Calculated properties

formula	symmetry	theory	incompressibility [GPa]	measured
CaRb2Cl4	#139	r²SCAN+rVV10	22	-
PtS2	#166	r²SCAN+D4	46	-
GeTe2	#164	r²SCAN+rVV10	59	-
Zn3Zr	#194	r2SCAN	112	-
InZn4Cu15	#123	r2SCAN	144	-
MoZnBa2O6	#166	r²SCAN+U	123	-
spinel Ni2GeO4	-	r2SCAN	210	bulk modulus 203 GPa
cristobalite-type BPO4	#82	r2SCAN	64	bulk modulus 56 GPa (powder, high-pressure X-ray diffraction)
Pd6Mg5Sc	#10	r2SCAN	105	-
ReMo2Nb	#216	r2SCAN	276	-
Fe3Ti2Ge	#194	r2SCAN	148	-
LiBaPb11	C2/m	r²SCAN+rVV10	42	-